Calculated properties

Crystal	Space group	Case	Functional	Remark	Result	measured
TiSnS4	P2/m	-	PET-MAD-S 1.6 (machine-learned potential)	doubtful: it includes the strain energy of another functional's geometry	ΔHf -1.0 eV/atom	-
NbTaTi10	C2/m, #12	+2.4% biaxial strain in the (001) plane	r²SCAN	-	density of states within about 0.4 eV of the Fermi energy 1.507 states/eV per atom; strain energy per atom 2.871 meV atom⁻¹; mean in-plane stress (negative in compression) 1.306 GPa	-
TiTa2HfO8	P2/m, #10	-	AM05	-	magnetic moment 0.1 μ_B/atom	-
SnGaIrCa	Cmc2_1, #36	at 2 GPa	HISS	-	theoretical bandgap energy 0.0 eV	-
Al4Pt2WTi	Pmm2, #25	-2% biaxial strain in the (001) plane	PET-MAD-S 1.6 (machine-learned potential)	-	atomic volume 15 Å3/atom	-
Bi2S2Se	R-3m, #166	-	LDA (VWN)	-	electron effective mass m* 0.16 m₀	-
K2SeCl4I2	I4/mmm	-	vdW-DF3-opt2	-	ΔHf -1.2 eV/atom	-
Pb3HgSe2Te2	Cmmm, #65	-1.2% biaxial strain in the (010) plane	r²SCAN	-	theoretical bandgap energy 0.0 eV	-
C6HF5O	Cc, #9	-3% uniaxial strain along [100], other dimensions held	HSE06+D3(BJ)	-	theoretical lowest direct bandgap 4.354 eV; strain energy per atom 0.598 meV atom⁻¹; uniaxial stress (+ tensile, − compressive) -0.620 GPa	-
OsZnPb2O6	I4/m, #87	-	MACE-MPA-0 (machine-learned potential)	without LO-TO splitting	highest optical phonon frequency at Γ 680 cm-1	-
ZrHf2S5Se	P3m1, #156	-	r2SCAN+rVV10	-	energy at which optical absorption first reaches 10 per micrometre 2.036 eV; reflectivity at 589 nm 37.35 %; refractive index at a wavelength of 589 nm 4.035; Im(ñ) at 589 nm 0.642; refractive index at a wavelength of 193 nm 2.378; Im(ñ) at 193 nm 1.850	-
PtMn3	Pm-3n, #223	spins parallel	BLYP	-	magnetic moment 0.5 μ_B/atom	-
TiPtTe4	P2/m	at 4 GPa	r2SCAN+D3(BJ)	-	density of states within about 0.2 eV of the Fermi energy 0.523 states/eV per atom	-
TlRhNbLi	F-43m, #216	-	DFT-LDA	-	direction-averaged hole mass mh (harmonic mean) 0.290 m₀	-
PuF3	P6_3/mmc, #194	+2.4% uniaxial strain along [11-20], other dimensions held	GGA-PBEsol	-	largest local spin magnetic moment μ_spin 4.410 Bohr magnetons; strain energy per atom 4.223 meV atom⁻¹; uniaxial stress (+ tensile, − compressive) 4.206 GPa	-
In4BaGeSi2	P4/mmm, #123	on the lattice of BaMg4GeSi2	GGA-PBEsol	-	density of states within about 0.2 eV of the Fermi energy 0.518 states/eV per atom; second-order elastic constant C11 82.02 GPa; second-order elastic constant C12 73.64 GPa; second-order elastic constant C13 87.71 GPa; second-order elastic constant C33 74.49 GPa; second-order elastic constant C44 -31.48 GPa	-
ReRbF6	R-3m, #166	-	GGA-PBEsol	-	magnetic moment 0.2 μ_B/atom	-
BaCuSi	P63/mmc	-	DFT-LDA	doubtful: it includes the strain energy of another functional's geometry	ΔHf -0.3 eV/atom	-
PtIrRuMo3	Amm2, #38	-1.2% uniaxial strain along [001]	r²SCAN	-	lattice parameter along the a axis 8.964 angstrom; unit-cell edge length b 2.775 angstrom; length of lattice vector c 14.28 angstrom; mass per unit volume 14.51 g/cm³; average nearest-neighbor distance 2.717 angstrom; minimum distance from Pt to its nearest neighbors 2.751 angstrom	-
NbAu3Se3Te	R3m, #160	-	DFT-LDA	-	theoretical bandgap energy 0.5 eV	-
Ti3V3MoCo	Fmmm	-	SG4	-	density of states within about 0.4 eV of the Fermi energy 1.255 states/eV per atom	-
Nb2PdS6	C2/m, #12	at 0.5 GPa	r2SCAN+D3(BJ)	-	longest S bond length in the first coordination shell 2.605 angstrom; dilatation ΔV/V -1.238 %	-
α-N	Pa-3	at 1 GPa	HSE06+D3	doubtful: the pseudopotential, basis or grid may have caused an error	theoretical bandgap energy 9.3 eV	N2 (Pa-3): optical gap = 8.5 eV (film, 6 K, VUV absorption)
V2NbTaO6	R3, #146	spins ferromagnetic	rMS-RPBEl	-	density of states within about 0.2 eV of the Fermi energy 0.232 states/eV per atom; degree of spin polarisation around EF -91.57 %; largest local spin magnetic moment μ_spin 2.234 Bohr magnetons	-
Sn2Cr	P6_222, #180	-0.75% biaxial strain in the (0001) plane	HSE	-	magnetic moment 1.2 μ_B/atom	-
CuCo	P-3m1, #164	at 15 GPa	MVS	-	magnetic moment 0.9 μ_B/atom	-
SnGe4S3Te2	R3m, #160	+2.4% biaxial strain in the (0001) plane, other dimensions held	PET-OMAD-S (machine-learned potential)	-	strain energy per atom 9.161 meV atom⁻¹; mean in-plane stress (negative in compression) 2.552 GPa	-
BaSiF6	Fm-3m, #225	-	GGA-PBEsol	-	ΔHf -3.5 eV/atom	BaSiF6 (R-3m): formation enthalpy = -2894 kJ/mol (298 K)
CdHgZn4Te6	P3m1	-	B1WC	-	theoretical lowest direct bandgap 1.199 eV	-
C14H12CoN2O10	P-1, #2	at 8 GPa	HSE	-	largest local spin magnetic moment μ_spin 0.049 Bohr magnetons	-
ZrTiO4	P-421m	-1% uniaxial strain along [001]	GGA-PBEsol	-	direction-averaged hole mass mh (harmonic mean) 2.614 m₀; strain energy per atom 1.418 meV atom⁻¹; uniaxial stress (+ tensile, − compressive) -3.832 GPa	-
Nb5Ba2O9	P4/mmm, #123	+1% biaxial strain in the (001) plane	r2SCAN+SOC	-	atomic volume 14 Å3/atom	unstrained Nb5Ba2O9 (P4/mmm): volume = 13.29 Å³/atom (diffraction)